Calculated properties

PbCaCl<sub>4</sub> (space group #12), (100) face / r2SCAN+rVV10 / electron affinity E<sub>ea</sub> calculated with a semilocal XC functional 3.55 eV / depth of the valence band maximum below the vacuum level in semilocal DFT 7.54 eV
YCu3Cr4O12 (space group Im-3), (211) surface / r2SCAN+rVV10 (remark: from the mean of two faces 0.6 eV apart; a learned potential puts a cut that couldn't be used 0.15 J/m² lower) / electron affinity E<sub>ea</sub> calculated with a semilocal XC functional 5.41 eV / depth of the valence band maximum below the vacuum level in semilocal DFT 5.71 eV
ScInN2 (space group Pmma), (100) surface / r²SCAN / electron affinity E<sub>ea</sub> calculated with a semilocal XC functional 3.17 eV / depth of the valence band maximum below the vacuum level in semilocal DFT 4.51 eV
HAs<sub>3</sub>O<sub>6</sub> (space group #14), (10-1) face / r²SCAN / electron affinity E<sub>ea</sub> calculated with a semilocal XC functional 2.58 eV / depth of the valence band maximum below the vacuum level in semilocal DFT 7.15 eV
KNd2NbO6 (space group C2/m), (001) surface / r2SCAN+rVV10 (remark: 4f levels left out) / electron affinity E<sub>ea</sub> calculated with a semilocal XC functional 0.40 eV / depth of the valence band maximum below the vacuum level in semilocal DFT 4.45 eV
ZnGa2GeN4 (space group I-42m), (110) surface / r2SCAN+rVV10 / electron affinity E<sub>ea</sub> calculated with a semilocal XC functional 3.98 eV / depth of the valence band maximum below the vacuum level in semilocal DFT 6.19 eV
In<sub>2</sub>Sc<sub>4</sub>O<sub>9</sub> (space group #165), (01-12) face / r²SCAN / electron affinity E<sub>ea</sub> calculated with a semilocal XC functional 1.63 eV / depth of the valence band maximum below the vacuum level in semilocal DFT 6.11 eV
Al<sub>2</sub>BeSiN<sub>4</sub> (space group #7), (010) face / r2SCAN+rVV10 / electron affinity E<sub>ea</sub> calculated with a semilocal XC functional 0.58 eV / depth of the valence band maximum below the vacuum level in semilocal DFT 6.27 eV
Sc<sub>2</sub>I<sub>3</sub> (space group #12), (100) face / r2SCAN+rVV10 (remark: about 0.6 eV more on a face of like energy) / electron affinity E<sub>ea</sub> calculated with a semilocal XC functional 3.77 eV / depth of the valence band maximum below the vacuum level in semilocal DFT 4.27 eV
BaKPO<sub>4</sub> (space group #62), (101) face / r2SCAN+rVV10 (remark: about 1.2 eV less on a face of like energy) / electron affinity E<sub>ea</sub> calculated with a semilocal XC functional 0.00 eV / depth of the valence band maximum below the vacuum level in semilocal DFT 5.94 eV
NiHgCs<sub>2</sub>Cl<sub>6</sub> (space group #139), (111) face / r2SCAN+rVV10 / electron affinity E<sub>ea</sub> calculated with a semilocal XC functional 5.06 eV / depth of the valence band maximum below the vacuum level in semilocal DFT 5.97 eV
MnCd<sub>4</sub>TeSe<sub>4</sub> (space group #82), (210) face / r2SCAN+rVV10 / electron affinity E<sub>ea</sub> calculated with a semilocal XC functional 4.67 eV / depth of the valence band maximum below the vacuum level in semilocal DFT 5.57 eV
zircon-type TaBO<sub>4</sub>, (101) face / r2SCAN+rVV10 / electron affinity E<sub>ea</sub> calculated with a semilocal XC functional 3.30 eV / depth of the valence band maximum below the vacuum level in semilocal DFT 7.38 eV
ilmenite SnCdO<sub>3</sub> (space group #148), (0001) face / r2SCAN+rVV10 / electron affinity E<sub>ea</sub> calculated with a semilocal XC functional 4.67 eV / depth of the valence band maximum below the vacuum level in semilocal DFT 6.46 eV
wurtzite GaN (space group #186), (10-10) face / r2SCAN+rVV10 / electron affinity E<sub>ea</sub> calculated with a semilocal XC functional 3.66 eV / depth of the valence band maximum below the vacuum level in semilocal DFT 6.02 eV [lab value: electron affinity = 4.06 eV ((10-10) face, scanning tunnelling spectroscopy in vacuum); GaN (P63mc): ionisation energy = 7.5 eV (p-type; sum of electron affinity and band gap)]
BaS<sub>3</sub> (space group #113), (101) face / r2SCAN+rVV10 (remark: about 1.3 eV more on a face of like energy) / electron affinity E<sub>ea</sub> calculated with a semilocal XC functional 2.91 eV / depth of the valence band maximum below the vacuum level in semilocal DFT 4.67 eV
In<sub>3</sub>AgSb<sub>2</sub>Te<sub>2</sub> (space group #115), (001) face / r2SCAN+rVV10 / electron affinity E<sub>ea</sub> calculated with a semilocal XC functional 4.63 eV / depth of the valence band maximum below the vacuum level in semilocal DFT 4.87 eV
TbAgSe2 (space group I41md), (100) surface / r2SCAN+rVV10 (remark: a learned potential puts a cut that couldn't be used 0.10 J/m² lower; the crystal distorts in a learned potential; 4f levels left out) / electron affinity E<sub>ea</sub> calculated with a semilocal XC functional 3.26 eV / depth of the valence band maximum below the vacuum level in semilocal DFT 4.23 eV
Ca<sub>2</sub>SbH (space group #129), (001) face / r2SCAN+rVV10 / electron affinity E<sub>ea</sub> calculated with a semilocal XC functional 2.49 eV / depth of the valence band maximum below the vacuum level in semilocal DFT 3.24 eV
TbIBr<sub>2</sub> (space group #12), (001) face / r2SCAN+rVV10 (remark: 4f levels left out) / electron affinity E<sub>ea</sub> calculated with a semilocal XC functional 3.65 eV / depth of the valence band maximum below the vacuum level in semilocal DFT 7.15 eV
Sn<sub>2</sub>SrO<sub>3</sub> (space group #54), (010) face / r2SCAN+rVV10 / electron affinity E<sub>ea</sub> calculated with a semilocal XC functional 3.34 eV / depth of the valence band maximum below the vacuum level in semilocal DFT 5.61 eV
2H-WS<sub>2</sub> (space group #194), (0001) face / r2SCAN+rVV10 / electron affinity E<sub>ea</sub> calculated with a semilocal XC functional 4.20 eV / depth of the valence band maximum below the vacuum level in semilocal DFT 5.29 eV [lab value: WS2 (R3m): electron affinity = 3.62 eV (film, 1 layer, inverse photoemission with UPS), ionisation energy = 5.74 eV (film, 1 layer)]
Sr<sub>3</sub>BO<sub>3</sub>As (space group #194), (10-12) face / r2SCAN+rVV10 (remark: about 1.0 eV more on a face of like energy) / electron affinity E<sub>ea</sub> calculated with a semilocal XC functional 0.20 eV / depth of the valence band maximum below the vacuum level in semilocal DFT 2.65 eV
CdMg<sub>2</sub>Se<sub>3</sub> (space group #9), (010) face / r2SCAN+rVV10 / electron affinity E<sub>ea</sub> calculated with a semilocal XC functional 4.04 eV / depth of the valence band maximum below the vacuum level in semilocal DFT 6.50 eV
V<sub>4</sub>Ba<sub>3</sub>O<sub>13</sub> (space group #15), (100) face / r²SCAN / electron affinity E<sub>ea</sub> calculated with a semilocal XC functional 2.50 eV / depth of the valence band maximum below the vacuum level in semilocal DFT 5.88 eV
LaPSe<sub>4</sub> (space group #11), (001) face / r2SCAN+rVV10 / electron affinity E<sub>ea</sub> calculated with a semilocal XC functional 4.64 eV / depth of the valence band maximum below the vacuum level in semilocal DFT 6.06 eV
Er2OS2 (space group P21/c), (10-2) surface / r²SCAN (remark: 4f levels left out) / electron affinity E<sub>ea</sub> calculated with a semilocal XC functional 2.80 eV / depth of the valence band maximum below the vacuum level in semilocal DFT 5.83 eV
Ga2SiTe (space group I-42d), (110) surface / r²SCAN / electron affinity E<sub>ea</sub> calculated with a semilocal XC functional 3.81 eV / depth of the valence band maximum below the vacuum level in semilocal DFT 4.92 eV
InGa2As3 (space group Cc), (010) surface / r2SCAN+rVV10 / electron affinity E<sub>ea</sub> calculated with a semilocal XC functional 4.44 eV / depth of the valence band maximum below the vacuum level in semilocal DFT 5.08 eV
KH2AsO4 (space group Fdd2), (110) surface / r2SCAN+rVV10 / electron affinity E<sub>ea</sub> calculated with a semilocal XC functional 2.46 eV / depth of the valence band maximum below the vacuum level in semilocal DFT 7.29 eV
GaSrH<sub>5</sub> (space group #62), (101) face / r²SCAN / electron affinity E<sub>ea</sub> calculated with a semilocal XC functional 2.04 eV / depth of the valence band maximum below the vacuum level in semilocal DFT 5.96 eV
Mn<sub>3</sub>Ca<sub>2</sub>O<sub>8</sub> (space group #12), (31-1) face / r2SCAN+U+rVV10 (remark: about 3.4 eV less on a face of like energy) / electron affinity E<sub>ea</sub> calculated with a semilocal XC functional 4.41 eV / depth of the valence band maximum below the vacuum level in semilocal DFT 6.45 eV